First-principles data

crystal, symmetry, system, measured, theory, remark, result
CsK5Sb2, P3m1, -, -, SCAN+rVV10, -, volume 44.2 Å³/atom
CrNi6As, P4/mmm, -, -, r²SCAN, doubtful, magnetic moment 0.72 μB/atom
barium fluoride (BaF2), "P4/nmm, No. 129", uniaxial strain ∥ [110]: -0.5%, unstrained BaF2 (Fm-3m): smallest direct gap = 11.0 eV (far-UV reflectance), HSE06, -, "calculated smallest direct gap 8.476 eV; energy relative to the unstrained cell 0.048 meV/atom; uniaxial stress, positive in tension -0.173 GPa"
CORb, "I4/mmm, No. 139", -, -, mTASK, -, calculated band gap 5.79 eV
hexagonal diplatinum silicide, -, -, -, HSE06, -, density of states within about 0.2 eV of the Fermi level 0.164 states/eV per atom
potassium cadmium tin iodide (K2CdSnI6), "R3, No. 146", -, -, AM05, -, hole mass (harmonic mean over directions) 0.818 m_e; shear modulus (Hill average) 4.22 GPa; Young's modulus (Hill average) 11.69 GPa; elastic constant C11 26.59 GPa; elastic constant C12 16.61 GPa
thallium lithium titanium chloride (Tl2LiTiCl6), "P-3m1, No. 164", -, -, PBEsol+DMFT, -, largest lasting moment of a d shell in the paramagnet 0.997 μB; largest instantaneous moment of a d shell 1.398 μB
C10H8Br2Fe, "P21, No. 4", pressure: 1 GPa, "C10H8Br2Fe (P21) at ambient pressure: highest zone-centre phonon = 3110 cm⁻¹ (powder, 295 K, FTIR in KBr pellet)", HSE06+D3(BJ), without LO-TO splitting, highest zone-center phonon 3294 cm-1
molybdenum tungsten telluride (MoW3Te8), "Imm2, No. 44", under biaxial strain of -2% in the (010) plane, -, rev-vdW-DF2, -, "energy relative to the unstrained cell 10.28 meV/atom; mean in-plane stress, positive in tension -3.294 GPa"
oxygen (O), "C2/m, No. 12", pressure: 1.5 GPa, -, PBEsol+D3(BJ), doubtful, electron effective mass 1.39 m_e
GePdSe4, "P2/m, No. 10", -, -, LDA, doubtful: it includes the strain energy of another functional's geometry, formation energy -0.24 eV/atom
intermetallic MgScTi4Ni6, "I4/mmm, No. 139", uniaxial strain ∥ [110]: -2.4%, -, WC, -, density of states within about 0.4 eV of the Fermi level 1.035 states/eV per atom
C18H16Cl2N4O2Te2, "P-1, No. 2", -, -, r²SCAN+rVV10, -, electron effective mass 1.67 m_e
germanium monosulfide (GeS), "Imma, No. 74", pressure: 1.5 GPa, -, vdW-DF-cx, -, density of states within about 0.2 eV of the Fermi level 0.078 states/eV per atom
nickel tantalate (NiTa2O6), "Cmmm, No. 65", -, "NiTa2O6 (P42/mnm): ordered moment = 1.6 μB (for Ni, 1.5 K, neutron powder diffraction)", PBEsol, not the ground state, largest spin moment on one atom 1.523 μB; median energy of the optical transitions 4.724 eV; energy relative to the P42/mnm order 48.04 meV/atom
intermetallic Fe2Al3Ga, "Fd-3m, No. 227", -, -, LDA, -, density of states within about 0.4 eV of the Fermi level 0.678 states/eV per atom